Simulation summary

When Ga4NP2As (Pmm2) is calculated with LDA, the volume per atom is 17.8 Å³/atom.
When rutile hafnium(IV) oxide (under an applied pressure of 2.5 GPa) is calculated with MS-PBEl, the volume per atom is 12.4 Å³/atom. Experiment gives HfO2 (P21/c) at ambient pressure a volume of 11.53 Å³/atom (diffraction).